Simulation summary

According to r²SCAN, FeCoSn intermetallic [P2₁/m] has a maximum local magnetic moment of 3.01 μB, a magnetic polarization J of 1.07 T, an absolute spin polarisation at the Fermi level of 50 % and an energy of the lowest non-ferromagnetic order relative to the ferromagnetic state of 6.2 meV per magnetic atom. In experiments on FeCoSn (P63/mmc), the saturation moment per atom is 0.8567 μB (polycrystal, 5 K, SQUID magnetometry).
According to r²SCAN, Ta₁₈W₁₂TlIn₅ intermetallic [Pmm2] (remark: with most of the surface rearranged) has an equilibrium crystal shape (ECS) elongation of 1, a particle flatness (Wulff model) of 12.88, a percentage of total facet area from the dominant form in the equilibrium morphology of 87 % and a mean specific surface energy of the Wulff polyhedron of 0.46 J m⁻².
At the HSE level, calcium copper oxide (CaCu₃O₄) [Pm-3n] shows a maximum local magnetic moment of 0.68 μB, a magnetic polarization J of 0.00 T and an energy of the lowest non-ferromagnetic order relative to the ferromagnetic state of -47 meV per magnetic atom.
According to DD-r²SCANH with spin-orbit coupling, Ba12Zn11PdZr2S28 [Fmm2] has a calculated band-gap energy of 1.97 eV.
According to r²SCAN, the (331) surface of LiPd2Sn [Fm-3m] has a workfunction of 3.95 eV.
At the r²SCAN level, AgNiO₂ (silver nickelate) [Pnma] shows a maximum local magnetic moment of 0.77 μB, a magnetic polarization J of 0.00 T and an energy of the lowest non-ferromagnetic order relative to the ferromagnetic state of -8 meV per magnetic atom. When AgNiO2 (2H hexagonal, charge-ordered sqrt3 x sqrt3 cell, P6322) is measured, the ordered moment is 1.522 μB (for Ni, 4 K, neutron powder diffraction).
According to r²SCAN, Ta₂SiB₂ [Pmmn] has a ρ_calc of 11.95 g/cm^3, an energy above the lowest-energy combination of other phases of 30 meV atom⁻¹, a cohesive energy Ec of 7.24 eV/atom and a D(EF) of 0.18 per eV per atom.
At the r²SCAN+rVV10 level, CuCaSbS₃ [Pmn2₁] shows a heat of formation of -1.00 eV/atom.
According to r²SCAN+U, CuReO₄ (copper(I) perrhenate) [Fd-3m] has a bulk modulus K of 75 GPa. In experiments on CuReO4 (I41cd), the bulk modulus is 26 GPa (295 K, synchrotron X-ray diffraction in a diamond anvil cell with helium).
At the r²SCAN level, the InLaSrBaO₅ (210) surface [Pnma] shows an E_surf of 0.85 J m⁻².
According to r²SCAN+rVV10, a (111)-oriented surface of luzonite (Cu₃AsS₄) has an E_surf of 0.54 J m⁻².
At the B3LYP level, Zn₁₂Cd₁₁BO₂₃N [R3] shows a calculated band-gap energy of 1.71 eV.
At the r²SCAN level, Gd₉La₇Si₈O₄₀ [P1] shows a modulus of rigidity (G) of 58 GPa and a modulus of elasticity of 152 GPa.
According to r²SCAN, Li₃PO₄ (lithium phosphate) [I-42m] has a bulk modulus K of 80 GPa.
According to r²SCAN, the (02-1) surface of Gd4NiHf2O12 [P-1] has a molecular adsorption energy of CH₄ with the functional used of -0.19 eV.
According to r²SCAN, the (0001) surface of Pb2ScHf6N6 [P-3m1] has a workfunction of 4.41 eV.
According to r²SCAN, Ti6Ta3Au4C6 [R-3m] has a ρ_calc of 11.14 g/cm^3, an energy above the lowest-energy combination of other phases of 3 meV atom⁻¹, a cohesive energy Ec of 6.65 eV/atom and a D(EF) of 0.40 per eV per atom.
According to r²SCAN+rVV10, the Hg₃Cd₄O₇HCl (001) surface [P2/m] (remark: the crystal distorts in a learned potential) has an electron affinity at the semilocal level of 5.18 eV and an ionization energy (IE) calculated with a semilocal XC functional of 6.42 eV.
At the r²SCAN, with faces that a learned potential relaxed and DFT didn't level, copper cadmium gallium oxide (Cu₂CdGaO₄) [I-42m] (face: (0 0 1)) shows an E_form of a 5 nm particle from MLFF-relaxed slabs not re-relaxed in DFT of -1.075 eV/atom.
At the r²SCAN level, BaIrZn₂ intermetallic [Cmcm] shows a ρ_calc of 8.30 g/cm^3, an energy above the lowest-energy combination of other phases of 51 meV atom⁻¹, a cohesive energy Ec of 3.36 eV/atom and a D(EF) of 0.66 per eV per atom.
According to r²SCAN, tantalum gold carbide (Ta₆Au₅C₄) [P-3m1] has a mean atomic volume of 14.6 Å^3/atom.
According to HSE, Cd₂SiO₄ (cadmium orthosilicate) [Fd-3m] has a magnetic moment of 0.00 μ_B/atom.
At the r²SCAN+rVV10 level, Al3SiTe2 [R3m] shows a ρ_calc of 4.01 g/cm^3, a cohesive energy Ec of 3.69 eV/atom and a D(EF) of 0.185 per eV per atom.
According to RPBE, a (111)-oriented surface of nickel zinc antimonide (NiZnSb) [F-43m] has a COOH adsorption energy using the revised PBE functional of Hammer, Hansen and Nørskov of -0.80 eV, a HCOO adsorption energy using the revised PBE functional of Hammer, Hansen and Nørskov of -1.35 eV and a DFT-RPBE adsorption energy of COOH relative to that of HCOO of 0.55 eV.
At the HSE level, BeF₂ (beryllium fluoride) [Cmcm] shows a calculated band-gap energy of 10.17 eV.
According to r²SCAN, the TiSi₁₀P₁₂ (0001) surface [P3m1] has an E_surf of 0.03 J m⁻².
According to DD-r²SCANH with spin-orbit coupling, TaPbO₂N [P3₁] has a calculated band-gap energy of 3.15 eV.
According to derived from HSE06, and from the study of self-trapping (r²SCAN, with the carrier's self-interaction removed), CaNaSbO₄ [P2₁/c] has a calculated band gap minus the self-trapped hole level depth of 2.19 eV.
At the r²SCAN level, AlV2O4 [Imma] shows a magnetic moment of 0.00 μ_B/atom.
According to PET-MAD, on structures that it relaxed and DFT didn't, a (0001)-oriented surface of titanium gallium nitride (Ti₃Ga₂N₂) [P-3m1] (remark: on (0001), nearest to Ga) has an Ea(H₂(g) dissociative adsorption, MLIP//MLIP) of 0.89 eV and a transition-state energy for H₂ dissociation (MLIP energies and geometries) of 0.89 eV.
According to r²SCAN, Ti3PdPt3AlGe4 [R3m] has a magnetic moment of 0.00 μ_B/atom.
At the r²SCAN+rVV10 level, SiP₂O₇ (silicon pyrophosphate) [P6₃/m] shows a mean atomic volume of 11.4 Å^3/atom. Measurements on SiP2O7 (P21/c) find a volume of 11.01 Å³/atom (diffraction).